Relaxed structures from a DFT study of S on O's site in Ga2O3 (R-3c); neutral

They can include metastable forms, forms that only their symmetry keeps from distorting, and reference structures, such as a clean host or a free molecule. Many lattices were held, and may come from another functional.

A supercell with the defect (32 Ga, 47 O and 1 S atoms), relaxed in r2SCAN:
80
Lattice="-4.9964 -8.6539 0 -9.9927 0 0 -4.9964 -2.8846 -8.9768" pbc="T T T"
Ga -14.966 -8.639 -8.693
Ga -10 -8.626 -8.693
Ga -12.489 -4.31 -8.668
Ga -7.507 -4.321 -8.71
O -14 -10.085 -7.862
O -9.013 -10.053 -7.932
O -11.737 -8.772 -7.868
O -16.715 -8.696 -7.888
O -9.237 -7.055 -7.864
O -6.511 -5.74 -7.871
O -14.256 -4.465 -7.9
O -9.23 -4.451 -7.863
O -11.679 -2.716 -7.918
O -6.767 -2.744 -7.881
O -14.23 -7.073 -7.85
O -11.516 -5.751 -7.834
Ga -5.05 -2.845 -7.134
Ga -12.492 -7.213 -7.028
Ga -7.497 -7.126 -7.031
Ga -9.97 -2.89 -7.035
Ga -17.33 -9.884 -6.532
Ga -12.505 -10.087 -6.433
Ga -9.981 -5.79 -6.446
Ga -14.981 -5.747 -6.428
O -15.664 -10.197 -5.637
O -10.792 -10.207 -5.62
O -13.248 -8.535 -5.605
O -8.25 -8.456 -5.63
O -15.964 -7.2 -5.611
O -10.968 -7.224 -5.609
O -13.245 -5.971 -5.593
O -8.25 -5.893 -5.617
O -10.67 -4.231 -5.585
O -5.797 -4.219 -5.603
S -13.376 -2.884 -5.609
O -8.468 -2.885 -5.61
Ga -9.985 -8.677 -4.794
Ga -14.978 -8.635 -4.775
Ga -7.509 -4.337 -4.789
Ga -12.336 -4.54 -4.692
Ga -12.493 -7.296 -4.191
Ga -7.495 -7.209 -4.195
Ga -9.97 -2.879 -4.187
Ga -5.05 -2.923 -4.087
O -11.508 -8.682 -3.351
O -6.52 -8.672 -3.389
O -14.232 -7.364 -3.357
O -9.231 -7.345 -3.372
O -6.743 -5.647 -3.354
O -9.003 -4.337 -3.362
O -9.233 -1.314 -3.358
O -11.722 -5.723 -3.332
O -4.016 -4.37 -3.292
O -11.677 -3.049 -3.302
O -6.765 -3.021 -3.341
O -4.265 -1.299 -3.32
Ga -2.497 -1.458 -2.553
Ga -9.97 -5.784 -2.53
Ga -5.004 -5.796 -2.528
Ga -7.508 -1.447 -2.512
Ga -15.003 -8.666 -1.956
Ga -9.991 -8.658 -1.942
Ga -12.5 -4.32 -1.907
Ga -7.497 -4.332 -1.943
O -13.26 -8.796 -1.128
O -8.249 -8.778 -1.126
O -10.745 -7.079 -1.127
O -5.767 -7.088 -1.143
O -13.468 -5.769 -1.122
O -8.477 -5.77 -1.122
O -10.743 -4.463 -1.119
O -5.764 -4.454 -1.103
O -8.251 -2.764 -1.119
O -3.269 -2.746 -1.118
O -10.986 -1.44 -1.129
O -5.989 -1.445 -1.114
Ga -12.501 -7.22 -0.34
Ga -7.497 -7.207 -0.302
Ga -9.991 -2.881 -0.302
Ga -5.01 -2.873 -0.289

A supercell with the defect (64 Ga, 95 O and 1 S atoms), relaxed in r2SCAN:
160
Lattice="9.9927 -5.7693 -4.4884 0 11.5386 -4.4884 9.9927 5.7693 4.4884" pbc="T T T"
Ga 9.937 5.815 -7.139
Ga 12.657 7.418 -6.532
Ga 9.985 2.904 -6.43
Ga 7.466 7.229 -6.429
O 9.004 1.446 -5.608
O 11.733 2.689 -5.594
O 9.182 4.434 -5.597
O 6.497 5.769 -5.611
S 11.6 5.769 -5.61
O 4.233 7.084 -5.603
O 9.182 7.105 -5.624
O 14.323 7.115 -5.635
O 6.717 8.799 -5.615
O 11.733 8.85 -5.627
Ga 9.979 0.005 -4.787
Ga 7.465 4.31 -4.792
Ga 9.985 8.635 -4.791
Ga 4.985 8.664 -4.787
Ga 15.017 8.675 -4.768
Ga 12.657 4.121 -4.689
Ga 9.976 -2.858 -4.22
Ga 7.487 1.441 -4.189
Ga 12.469 1.373 -4.198
Ga 4.992 5.774 -4.196
Ga 15.02 5.776 -4.185
Ga 2.5 10.118 -4.191
Ga 7.501 10.094 -4.2
Ga 12.489 10.093 -4.19
Ga 17.488 10.084 -4.208
Ga 9.937 5.724 -4.081
O 10.973 -4.28 -3.454
O 8.239 -3.006 -3.384
O 10.74 -1.298 -3.374
O 8.468 0 -3.366
O 13.49 0 -3.366
O 5.749 1.31 -3.367
O 10.74 1.298 -3.358
O 5.972 4.327 -3.374
O 15.983 4.319 -3.356
O 3.255 5.646 -3.369
O 0.757 7.343 -3.359
O 5.756 7.343 -3.368
O 15.758 7.346 -3.361
O 13.47 8.636 -3.375
O 3.477 8.672 -3.357
O 8.472 8.655 -3.365
O 18.465 8.652 -3.367
O 0.73 9.957 -3.413
O 5.765 9.962 -3.372
O 10.75 9.965 -3.373
O 15.749 9.965 -3.365
O 3.316 11.706 -3.432
O 8.256 11.666 -3.368
O 13.248 11.662 -3.363
O 18.211 11.673 -3.392
O 10.975 12.974 -3.354
O 15.965 12.981 -3.359
O 13.261 2.931 -3.324
O 8.239 3.007 -3.349
O 10.973 4.28 -3.278
O 8.218 5.635 -3.341
O 13.308 5.602 -3.301
O 10.723 7.351 -3.319
Ga 4.993 2.885 -2.554
Ga 7.487 -1.441 -2.544
Ga 12.469 -1.373 -2.534
Ga 9.976 2.858 -2.512
Ga 15.014 2.873 -2.512
Ga 2.496 7.214 -2.542
Ga 7.495 7.224 -2.525
Ga 12.493 7.19 -2.541
Ga 17.494 7.213 -2.533
Ga 5.027 11.532 -2.548
Ga 9.994 11.53 -2.54
Ga 14.985 11.534 -2.537
Ga 2.508 4.33 -1.965
Ga 17.488 4.332 -1.954
Ga 5.025 8.633 -1.965
Ga 4.993 0.005 -1.949
Ga 9.979 -0.005 -1.945
Ga 15.001 -0.005 -1.945
Ga 7.489 4.321 -1.94
Ga 12.473 4.321 -1.895
Ga 14.977 8.644 -1.945
Ga 10 8.652 -1.944
Ga 7.506 12.985 -1.948
Ga 12.487 12.981 -1.942
O 1.517 2.898 -1.16
O 4.01 -1.438 -1.129
O 9.004 -1.446 -1.124
O 14.013 -1.439 -1.118
O 6.734 -0.125 -1.125
O 11.73 -0.106 -1.127
O 16.731 -0.129 -1.124
O 4.234 1.59 -1.14
O 9.233 1.566 -1.115
O 14.243 1.561 -1.109
O 6.512 2.88 -1.125
O 11.51 2.871 -1.084
O 16.505 2.889 -1.12
O 4.25 4.208 -1.136
O 9.221 4.191 -1.101
O 14.227 4.179 -1.104
O 19.226 4.203 -1.129
O 1.738 5.875 -1.117
O 6.739 5.898 -1.12
O 11.728 5.903 -1.108
O 16.726 5.895 -1.12
O 4.02 7.208 -1.126
O 9.011 7.209 -1.114
O 14.003 7.207 -1.115
O 6.753 8.516 -1.119
O 11.74 8.524 -1.12
O 16.71 8.509 -1.117
O 4.33 10.193 -1.097
O 9.241 10.225 -1.125
O 14.226 10.224 -1.13
O 6.538 11.539 -1.122
O 11.509 11.538 -1.122
O 9.242 12.852 -1.119
O 6.753 14.561 -1.125
O 11.74 14.553 -1.125
Ga 2.481 1.448 -0.349
Ga 7.495 1.438 -0.291
Ga 12.501 1.44 -0.28
Ga 17.482 1.448 -0.304
Ga 5.008 5.774 -0.299
Ga 9.986 5.765 -0.289
Ga 14.986 5.764 -0.295
Ga 7.506 10.092 -0.296
Ga 12.487 10.096 -0.303
Ga 10 14.425 -0.3
Ga 5.021 2.896 0.268
Ga 9.999 2.88 0.312
Ga 14.986 2.884 0.31
Ga 7.501 7.212 0.3
Ga 12.489 7.215 0.294
Ga 9.994 11.547 0.296
O 5.991 1.45 1.111
O 13.251 2.748 1.133
O 3.268 2.838 1.08
O 8.258 2.751 1.126
O 5.764 4.459 1.118
O 10.751 4.457 1.125
O 15.741 4.459 1.122
O 8.478 5.769 1.122
O 13.469 5.769 1.122
O 5.764 7.079 1.126
O 10.751 7.082 1.12
O 8.258 8.787 1.118
O 13.251 8.79 1.112
O 10.975 10.103 1.11
O 8.256 11.411 1.124
Ga 7.501 4.327 1.945
Ga 9.999 8.658 1.933
Ga 12.49 4.324 1.95
Ga 9.986 5.774 2.533
O 9.221 7.347 3.345
O 9.011 4.329 3.358
O 11.728 5.635 3.353

A supercell with the defect (32 Ga, 47 O and 1 S atoms), relaxed in HSE06:
80
Lattice="-4.9859 -8.6358 0 -9.9717 0 0 -4.9859 -2.8786 -8.9693" pbc="T T T"
Ga -14.936 -8.621 -8.681
Ga -9.979 -8.606 -8.682
Ga -12.463 -4.302 -8.655
Ga -7.492 -4.312 -8.7
O -13.973 -10.063 -7.854
O -8.998 -10.031 -7.927
O -11.712 -8.751 -7.862
O -16.679 -8.679 -7.874
O -9.216 -7.042 -7.856
O -6.5 -5.728 -7.865
O -14.224 -4.456 -7.895
O -9.209 -4.439 -7.857
O -11.656 -2.715 -7.908
O -6.749 -2.74 -7.875
O -14.199 -7.062 -7.844
O -11.494 -5.739 -7.828
Ga -5.039 -2.838 -7.137
Ga -12.467 -7.198 -7.027
Ga -7.48 -7.109 -7.027
Ga -9.949 -2.884 -7.033
Ga -17.291 -9.859 -6.52
Ga -12.479 -10.065 -6.421
Ga -9.96 -5.779 -6.437
Ga -14.949 -5.734 -6.417
O -15.632 -10.173 -5.629
O -10.77 -10.182 -5.617
O -13.221 -8.519 -5.599
O -8.233 -8.439 -5.622
O -15.928 -7.185 -5.606
O -10.942 -7.209 -5.604
O -13.217 -5.958 -5.591
O -8.233 -5.879 -5.613
O -10.647 -4.225 -5.582
O -5.786 -4.215 -5.595
S -13.354 -2.878 -5.604
O -8.448 -2.879 -5.605
Ga -9.963 -8.66 -4.795
Ga -14.946 -8.615 -4.775
Ga -7.493 -4.329 -4.791
Ga -12.305 -4.535 -4.694
Ga -12.466 -7.284 -4.184
Ga -7.481 -7.194 -4.185
Ga -9.949 -2.872 -4.178
Ga -5.039 -2.918 -4.074
O -6.508 -8.653 -3.385
O -14.2 -7.348 -3.355
O -9.212 -7.327 -3.367
O -8.987 -4.329 -3.359
O -9.212 -1.314 -3.354
O -11.486 -8.665 -3.348
O -11.695 -5.71 -3.336
O -6.728 -5.638 -3.349
O -4.012 -4.362 -3.286
O -11.654 -3.039 -3.302
O -6.748 -3.013 -3.337
O -4.254 -1.298 -3.316
Ga -2.492 -1.455 -2.556
Ga -9.95 -5.771 -2.531
Ga -4.994 -5.786 -2.53
Ga -7.493 -1.445 -2.512
Ga -14.972 -8.648 -1.95
Ga -9.97 -8.64 -1.937
Ga -12.476 -4.309 -1.902
Ga -7.481 -4.324 -1.937
O -13.234 -8.777 -1.126
O -8.234 -8.757 -1.124
O -10.726 -7.067 -1.125
O -5.755 -7.076 -1.144
O -13.435 -5.757 -1.12
O -8.459 -5.758 -1.121
O -10.724 -4.452 -1.118
O -5.753 -4.442 -1.1
O -8.235 -2.762 -1.119
O -3.264 -2.742 -1.116
O -10.961 -1.437 -1.128
O -5.975 -1.442 -1.112
Ga -12.477 -7.207 -0.342
Ga -7.481 -7.192 -0.306
Ga -9.97 -2.875 -0.305
Ga -5 -2.867 -0.293

A supercell with the defect (32 Ga, 47 O and 1 S atoms), relaxed in PBEsol:
80
Lattice="-5.0039 -8.667 0 -10.0078 0 0 -5.0039 -2.889 -8.9679" pbc="T T T"
Ga -14.989 -8.652 -8.675
Ga -10.014 -8.639 -8.676
Ga -7.519 -4.328 -8.694
Ga -12.508 -4.317 -8.649
O -14.019 -10.101 -7.854
O -9.024 -10.068 -7.922
O -11.755 -8.787 -7.86
O -16.743 -8.711 -7.88
O -9.252 -7.064 -7.855
O -6.519 -5.749 -7.864
O -14.278 -4.475 -7.892
O -9.245 -4.459 -7.854
O -11.701 -2.72 -7.907
O -6.778 -2.746 -7.872
O -14.253 -7.082 -7.842
O -11.531 -5.76 -7.826
Ga -5.058 -2.85 -7.136
Ga -12.511 -7.225 -7.029
Ga -7.508 -7.136 -7.031
Ga -9.985 -2.894 -7.036
Ga -17.357 -9.898 -6.518
Ga -12.523 -10.102 -6.416
Ga -15.003 -5.755 -6.413
Ga -9.996 -5.799 -6.431
O -15.688 -10.215 -5.63
O -10.806 -10.227 -5.613
O -13.267 -8.546 -5.599
O -8.262 -8.467 -5.622
O -15.99 -7.211 -5.605
O -10.987 -7.235 -5.602
O -13.263 -5.984 -5.59
O -8.261 -5.904 -5.611
O -10.686 -4.236 -5.58
O -5.804 -4.223 -5.599
S -13.405 -2.888 -5.602
O -8.483 -2.889 -5.604
Ga -9.999 -8.692 -4.797
Ga -15.001 -8.647 -4.779
Ga -7.52 -4.344 -4.794
Ga -12.354 -4.549 -4.695
Ga -12.512 -7.309 -4.179
Ga -7.507 -7.22 -4.181
Ga -9.986 -2.883 -4.174
Ga -5.058 -2.927 -4.072
O -6.527 -8.685 -3.385
O -14.254 -7.376 -3.353
O -9.247 -7.357 -3.367
O -9.015 -4.344 -3.359
O -9.248 -1.314 -3.354
O -11.523 -8.696 -3.348
O -11.742 -5.729 -3.328
O -6.754 -5.653 -3.349
O -4.019 -4.378 -3.29
O -11.698 -3.053 -3.301
O -6.776 -3.027 -3.337
O -4.273 -1.298 -3.316
Ga -2.501 -1.46 -2.56
Ga -9.986 -5.792 -2.536
Ga -5.011 -5.805 -2.534
Ga -7.52 -1.449 -2.516
Ga -15.027 -8.679 -1.945
Ga -10.005 -8.671 -1.931
Ga -12.519 -4.326 -1.897
Ga -7.508 -4.339 -1.932
O -13.28 -8.812 -1.125
O -8.26 -8.793 -1.125
O -10.762 -7.089 -1.124
O -5.774 -7.098 -1.142
O -13.489 -5.778 -1.12
O -8.493 -5.778 -1.12
O -10.758 -4.472 -1.119
O -5.771 -4.463 -1.102
O -8.262 -2.768 -1.118
O -3.274 -2.749 -1.118
O -11.004 -1.442 -1.128
O -6 -1.446 -1.111
Ga -12.521 -7.231 -0.347
Ga -7.508 -7.218 -0.31
Ga -10.005 -2.886 -0.311
Ga -5.019 -2.878 -0.297
